Simulation summary

According to SCAN, SbNiF₆ (space group R3̄) (external pressure of 4.5 GPa) has a DOS within ~0.2 eV of E_F of 0.229 states/eV per atom, an electron spin polarization in an energy window around E_F of -85.94 % and a largest on-site spin moment of 1.704 μ_B. At the HSE06 level, TiSnPtTe₆ (space group Cm) shows a calculated energy band gap of 0.4 eV. In the lab, unstrained Ca2GeO4 (Pnma) shows a volume of 14.46 Å³/atom (295 K, diffraction). At the PET-OMat-S (machine-learned potential) level, K2NiF4-type Ca₂GeO₄ (-0.75% (001) biaxial strain) shows a V/N of 12 Å³ per atom. According to r²SCAN, Be₃Hg₃SeTe₅ (space group P3m1) has a bulk modulus B_0 of 49 GPa. At the r2SCAN+D3(BJ) level, COTe (space group R3m) (+1% uniaxial strain along [11-20]) shows a V/N of 28 Å³ per atom. At the WC level, SrLi₂Au₂Al₂ (space group R3̄m) (in the SrMg₂Au₂Al₂ lattice) shows a DOS within ~0.2 eV of E_F of 0.523 states/eV per atom. At the LDA level, YNiIn (space group P63/mmc) (remark: doubtful: it includes the strain energy of another functional's geometry) shows a ΔH_f of -0.4 eV per atom. According to BEEF-vdW, Sn4Zn4Te3Se5 (space group Cmm2) (Cmm2 order with 25% unlike pairs) has a calculated energy band gap of 0.0 eV.